DFT results

formula, symmetry, case, method, result, measured
RbNaZn₃O₄, Cm, (1 0 0) surface, DFT (r2SCAN), surface energy σ 0.64 J m-2, -
MnFeSiO₄, Pnma, -, r2SCAN+U+rVV10, mean atomic volume 11.2 A^3/atom, -
Bi₁₇W₃O₃₄, P1, -, r2SCAN+U+rVV10, rigidity modulus 30 GPa; elastic modulus 77 GPa, -
Ag₂Au₂In, C2/c, -, DFT (r2SCAN), bulk modulus B 109 GPa, -
Mg₃(BO₃)F₃, P6₃/m, -, hybrid DFT (HSE06), calculated band gap Eg 7.59 eV, -
SiC4H8Br4, P-421c, -, DFT (r2SCAN), rigidity modulus 3 GPa; elastic modulus 8 GPa, -
ScCuSi, P-62m, -, DFT (r2SCAN), density 4.90 g/cm³; energy relative to competing phases -46 meV/atom; cohesive energy Ec 4.89 eV/atom; total DOS at the Fermi energy 0.16 per eV per atom, "density = 4.85 g/cm³ (Fe2P type, X-ray density, X-ray powder diffraction)"
Cu2ZnSiSe3S, Cm, -, DFT (r2SCAN), bulk modulus B 76 GPa, -
Hf2AlB6, P6/mmm, -, "r2SCAN, harmonic", "lowest Γ-point optical phonon frequency (r2SCAN, negative if imaginary) 118 cm-1; max. phonon frequency at q = 0 (r2SCAN, without NAC) 890 cm-1; lowest r2SCAN vibrational frequency among modes that double the unit cell (negative for an imaginary mode) 34 cm-1; wavenumber of the largest imaginary mode at the r²SCAN level (written as negative, 0 if absent) 0 cm-1; maximum phonon energy ħω_max (r²SCAN) 890 cm-1; phonon DOS centroid (r2SCAN) 487 cm-1", -
Sr₂CoN₂, I4/mmm, (1 1 0) surface, DFT (r2SCAN), valence band maximum below the vacuum level 3.51 eV, -
BaAgP, P6₃/mmc, -, hybrid DFT (HSE06), calculated band gap Eg 0.74 eV, -
BaLa4Ag5, P4/mmm, -, DFT (r2SCAN), density 7.09 g/cm³; energy relative to competing phases 20 meV/atom; cohesive energy Ec 3.46 eV/atom; total DOS at the Fermi energy 0.80 per eV per atom, -
HfVTc, Imma, -, DFT (r2SCAN), density 11.06 g/cm³; energy relative to competing phases -24 meV/atom; cohesive energy Ec 6.17 eV/atom; total DOS at the Fermi energy 0.53 per eV per atom, -
Rb₃Ag₃Bi₂, R-3m, -, r2SCAN+rVV10, rigidity modulus 10 GPa; elastic modulus 25 GPa, -
Zr₂Ir₆B, Fm-3m, -, DFT (r2SCAN), magnetic moment per atom 0.00 μB per atom, -
FeCo₆, C2/m, (1 1 -2) surface, DFT (r2SCAN), surface energy σ 2.50 J m-2, -
Ba₂SeO₅, I4mm, -, AFQMC on the volume (with the RPA's size correction), B_AFQMC 62.2 GPa; V_AFQMC 16.78 A^3/atom; AFQMC volume correction -2.2 %, -
Nd3TcO7, Amm2, -, DFT (r2SCAN), formation energy -3.06 eV/atom, -
Rb3GaF6, Fm-3m, -, r2SCAN+rVV10, rigidity modulus 12 GPa; elastic modulus 32 GPa, -
RhPS, P2₁3, -, "the study of doping limits (r2SCAN+rVV10, against HSE06's band edges)", p-type pinning energy relative to the VBM 0.11 eV; n-type doping limit below the CBM -0.24 eV, -
KBi₅S₈, Cm, (0 1 0) surface, DFT (r2SCAN), surface energy σ 0.39 J m-2, -
α-GeTe, -, -, rev-vdW-DF2, calculated band gap Eg 0.54 eV, "optical gap = 0.8 eV (crystalline, approximate absorption edge, probably Burstein-shifted above the true gap)"
ZnSO4, I-4, -, DFT (r2SCAN), density 2.99 g/cm³; energy relative to competing phases 15 meV/atom; cohesive energy Ec 4.18 eV/atom, "ZnSO4 (Pnma): cohesive energy = 2389 kJ/mol (enthalpy of atomisation at 298.15 K); ZnSO4 (orthorhombic, Pnma): density = 3.8 g/cm³ (298 K)"
K₇TaAs₄, Pmn2₁, -, DFT (r2SCAN), mean atomic volume 32.5 A^3/atom, volume = 32.23 Å³/atom (diffraction)
Zr₂NiP₂, P6₃/mmc, -, DFT (r2SCAN), rigidity modulus 94 GPa; elastic modulus 237 GPa, -
GaO, Imm2, (1 1 0) surface, DFT (r2SCAN), surface energy σ 1.06 J m-2, -
Pd₂AgBi, Fm-3m, -, r2SCAN+rVV10, rigidity modulus 26 GPa; elastic modulus 73 GPa, -
ZrTiC, Imma, -, DFT (r2SCAN), mean atomic volume 15.4 A^3/atom, -
realgar (As₄S₄), P2₁/c, -, hybrid DFT (HSE06), calculated band gap Eg 2.55 eV, band gap = 2.4 eV (α-realgar)
MnGe₂Se₄, R-3m, -, "r2SCAN+DMFT at 600 K, paramagnetic", "largest DMFT instantaneous local moment m_inst along the spin quantisation axis 4.07 μ_B; DMFT long-time local moment along one axis in the paramagnetic state, maximum over sites 3.92 μ_B; paramagnetic bandgap Eg calculated with DMFT 0.0 eV", -
CaZrSi₂O₇, C2, (2 0 -1) surface, DFT (r2SCAN), surface energy σ 1.41 J m-2, -
ZnAlON, Pmn21, (100) surface, DFT (r2SCAN), surface energy σ 1.83 J m-2, -